1. tetragonal Y3PtNi2 [P4/mmm]: BEEF-vdW volume 20.3 Å³/atom
2. CsBeCl3 [C2/m]: GGA-PBEsol shear modulus (Hill average) 5.07 GPa, Young's modulus (Hill average) 13.18 GPa, Poisson's ratio (Hill average) 0.301, longitudinal speed of sound in a polycrystal 2.461 km/s, transverse speed of sound in a polycrystal 1.313 km/s, elastic Debye temperature 143.7 K
3. SiTe [Cmc21], -2% biaxial strain in the (010) plane: GW (G0W0 from r²SCAN) calculated smallest direct gap 1.160 eV
4. monoclinic Al4S4TeSe [Cm], -4.5% biaxial strain in the (100) plane, other dimensions held: r²SCAN+D3(BJ) calculated band gap 0.66 eV
5. trigonal BaSr2Al2MoO9 [P-3m1]: HSE (remark: doubtful: it includes the strain energy of another functional's geometry) energy of mixing from Sr3Al2MoO9 and Ba3Al2MoO9 in the P-3m1 structure 9.424 meV/atom
6. CaLaNi2Si4 [Amm2], +1% biaxial strain in the (100) plane: SevenNet-l3i5 (machine-learned potential) lowest optical phonon at the zone centre (negative if imaginary) 73.73 cm⁻¹
7. monoclinic Ba2MgIn3 [Cm], +1.5% biaxial strain in the (001) plane, other dimensions held: r²SCAN mean distance to the nearest neighbour 3.235 Å, shortest distance from Ba to its first shell of neighbours 3.595 Å
8. tetragonal Sc3RhZn2 [P4/mmm]: PBEsol+DMFT largest lasting moment of a d shell in the paramagnet 0.076 μB, largest instantaneous moment of a d shell 1.187 μB, mass enhancement of the quasiparticles 1.019
9. rutile GeO2 [P42/mnm], +1.6% uniaxial strain along [110]: r²SCAN mean transverse strain -0.168 %
10. monoclinic NbF2Cl2 [P2/c], at 4.5 GPa: HSE06+D3(BJ) density of states within about 0.2 eV of the Fermi level 0.363 states/eV per atom
11. orthorhombic carbon diselenide (CSe2) [Cmce]: PET-OMAD-S+D3(BJ) (machine-learned potential) (remark: doubtful: it relaxed to a cell whose proportions differ from the given one's by over 8%) volume 24.5 Å³/atom
12. monoclinic Cs3Rb5S4 [Pm]: HISS+SOC mean electron effective mass 0.34 m_e
13. cubic strontium yttrium oxide (SrY2O4) [Fd-3m]: HSE calculated band gap 5.28 eV; vs expt.: SrY2O4 (Pnma): band gap 6.1 eV (vacuum-ultraviolet reflectance)
14. B3 beryllium sulfide: DD-r²SCANH calculated smallest direct gap 7.519 eV
15. NiAs-type niobium monosulfide, +3% biaxial strain in the (10-10) plane: vdW-DF3-opt1 density of states within about 0.2 eV of the Fermi level 0.700 states/eV per atom, mean Fermi velocity 5.012 10⁵ m/s, energy relative to the unstrained cell 24.20 meV/atom, mean in-plane stress, positive in tension 8.612 GPa
16. cubic Al8AsN7 [F-43m]: r²SCAN mean electron effective mass 0.29 m_e
17. tetragonal Ba3BeN2O [P4/mmm]: LAK volume 21.3 Å³/atom
18. Cs2SrZnI2Br4 [I4/mmm]: GGA-PBEsol volume 36.9 Å³/atom
19. trigonal RbLiGeF6 [P312]: PET-MAD-S 1.6 (machine-learned potential) volume 15.4 Å³/atom
20. rhombohedral CuGeBiTe [R3m]: r²SCAN formation energy 0.02 eV/atom
21. rhombohedral Hf2V3Pt [R-3m], -1.5% uniaxial strain along [0001]: OFR2 density of states within about 0.2 eV of the Fermi level 0.826 states/eV per atom, energy relative to the unstrained cell 3.019 meV/atom, uniaxial stress, positive in tension -3.630 GPa
22. CaTiV2O8 [I-4m2]: r²SCAN+D3(BJ) formation energy -2.83 eV/atom
23. hexagonal TiSn [P6/mmm]: WC net magnetic moment 0.07 μB/atom
24. tetragonal Au4Zn2Al [I4/mmm]: mBEEF density of states within about 0.2 eV of the Fermi level 0.284 states/eV per atom